{"compound": "LiTaO3", "space_group": "R-3c", "system": "+4.5% biaxial strain in the (0001) plane", "method": "PET-OMat-S+D3(BJ) (machine-learned potential)", "volume per atom [Å3/atom]": 11.3, "observed": "unstrained LiTaO3 (R3c): volume = 10.57 Å³/atom (293 K, diffraction)"}